{"compound": "YAu₃", "space_group": "Pmmn", "method": "PET-MAD (a learned potential that was trained on r²SCAN), at its own relaxed structure and not DFT's", "volume [Å³/atom]": 20.1}
{"compound": "K₄Nb₂S₁₁", "space_group": "Pca2₁", "method": "vdW-DF2", "volume [Å³/atom]": 27.8, "measured": "volume = 25.87 Å³/atom (293 K, diffraction)"}
{"compound": "titanium tetrachloride (TiCl₄)", "space_group": "P2₁/c", "method": "HSE06", "remark": "it relaxed far from the starting structure", "volume [Å³/atom]": 41.1, "measured": "volume = 29.62 Å³/atom (150 K, diffraction)"}
{"compound": "CsTmCdTe₃", "space_group": "Cmcm", "method": "AM05", "volume [Å³/atom]": 37.0, "measured": "volume = 36.54 Å³/atom (293 K, diffraction)"}
{"compound": "AuCu3-type LaPd₃", "method": "vdW-DF2", "volume [Å³/atom]": 21.2, "measured": "volume = 18.89 Å³/atom (diffraction)"}
{"compound": "orthorhombic zinc silicon nitride", "method": "revPBE+D3", "volume [Å³/atom]": 10.2}
{"compound": "BaV₆O₁₁", "space_group": "P6₃/mmc", "method": "LAK", "volume [Å³/atom]": 11.1}
{"compound": "HgSb4S8", "space_group": "C2/c", "method": "r²SCANh", "volume [Å³/atom]": 25.9, "measured": "volume = 24.64 Å³/atom (diffraction)"}
{"compound": "Na₂Ti₂As₂O", "space_group": "I4/mmm", "method": "SCAN", "volume [Å³/atom]": 17.8}
{"compound": "RbTbSe₂", "space_group": "R3̄m", "method": "r²SCAN+D3", "volume [Å³/atom]": 30.3, "measured": "volume = 30.37 Å³/atom (153 K, diffraction)"}
{"compound": "cesium metavanadate (CsVO₃)", "space_group": "Pbcm", "method": "RPBE", "remark": "it relaxed far from the starting structure", "volume [Å³/atom]": 27.0, "measured": "volume = 19.11 Å³/atom (diffraction)"}
{"compound": "antifluorite lithium sulfide", "space_group": "Fm3̄m", "method": "LAK", "volume [Å³/atom]": 15.4, "measured": "volume = 15.62 Å³/atom (diffraction)"}
{"compound": "Cs₂MgSn₃Se₈", "space_group": "P2₁2₁2₁", "method": "AM05", "volume [Å³/atom]": 36.5, "measured": "volume = 33.29 Å³/atom (293 K, diffraction)"}
{"compound": "InVO4", "space_group": "Cmcm", "method": "PBE+D3", "volume [Å³/atom]": 13.8, "measured": "volume = 13.53 Å³/atom (diffraction)"}
{"compound": "NaCl-type strontium selenide", "method": "r²SCAN+D4", "volume [Å³/atom]": 30.6, "measured": "volume = 30.23 Å³/atom (diffraction)"}
{"compound": "NaOsO3", "space_group": "Pnma", "method": "vdW-DF-cx", "volume [Å³/atom]": 10.9}
{"compound": "B20 CoSi", "space_group": "P213", "method": "r²SCAN+D3", "volume [Å³/atom]": 10.4}
{"compound": "Magnéli phase tetratitanium heptoxide", "method": "r²SCAN+U", "volume [Å³/atom]": 10.7, "measured": "volume = 10.60 Å³/atom (diffraction)"}
{"compound": "CrC6O6", "space_group": "Pnma", "method": "LDA", "volume [Å³/atom]": 13.5, "measured": "volume = 14.88 Å³/atom (11 K, diffraction)"}
{"compound": "tetragonal bismuth oxyiodide", "space_group": "P4/nmm", "method": "PBEsol", "volume [Å³/atom]": 24.6, "measured": "volume = 24.16 Å³/atom (diffraction)"}
{"compound": "YAg2", "space_group": "I4/mmm", "method": "revPBE", "volume [Å³/atom]": 22.3}
{"compound": "kagome metal CsTi₃Bi₅", "method": "r²SCAN+rVV10", "volume [Å³/atom]": 30.2}
{"compound": "InSb₂S₄Cl", "space_group": "C2/m", "method": "PBE0", "volume [Å³/atom]": 25.6, "measured": "volume = 24.32 Å³/atom (293 K, diffraction)"}
{"compound": "Cs₅P₅Se₁₂", "space_group": "P4̄", "method": "revTPSS", "volume [Å³/atom]": 35.0, "measured": "volume = 33.46 Å³/atom (292 K, diffraction)"}